| Compound | Symmetry | System | Functional | Remark | Electron-phonon resistivity at 300 K [μΩ cm] | measured |
|---|---|---|---|---|---|---|
| tin antimonide SnSb | I4mm | - | DFT (PBEsol) | - | 12 | SnSb (phase not stated): resistivity 28.4 μΩ cm (298 K) |
| C15 YIr2 | Fd-3m | - | DFT (PBEsol) | - | 73 | - |
| lutetium gold germanide LuAuGe | P63mc | +4.5% biaxial strain in the (0001) plane | DFT (PBEsol) | doubtful | 54 | unstrained LuAuGe (P63mc): resistivity 90 μΩ cm (polycrystal, 300 K) |
| hafnium molybdenum carbide HfMoC | P3m1 | - | DFT (r2SCAN) | doubtful | 134 | - |
| intermetallic ZrCu | P4/nmm | - | DFT (PBEsol) | - | 17 | ZrCu (amorphous): resistivity 178 μΩ cm (metallic glass) |
| inverse perovskite Sc3InN | - | - | DFT (r2SCAN) | - | 21 | - |
| B2 YZn | Pm-3m | +2% biaxial strain in the (001) plane, other dimensions held | DFT (r2SCAN) | - | 39 | unstrained YZn (β' (ordered beta-brass type), Pm-3m): resistivity 30 μΩ cm (single crystal, 298 K, approximate value) |
| titanium aluminum nitride Ti2AlN | P63/mmc | -0.5% biaxial strain in the (0001) plane | DFT (PBEsol) | - | 18 | unstrained Ti2AlN (P63/mmc): resistivity 25 μΩ cm (300 K, residual resistivity ratio 8.6) |
| intermetallic SrNa | Pm-3m | - | DFT (r2SCAN) | - | 5 | - |
| AlB2-type TiB2 | P6/mmm | - | DFT (r2SCAN) | - | 7 | resistivity 9 μΩ cm (298 K) |
| K | Fm-3m | - | DFT (r2SCAN) | - | 3 | K (Im-3m): resistivity 7.39 μΩ cm (polycrystal, 298 K) |
| hexagonal NiSb | - | at 10 GPa | DFT (PBEsol) | - | 7 | - |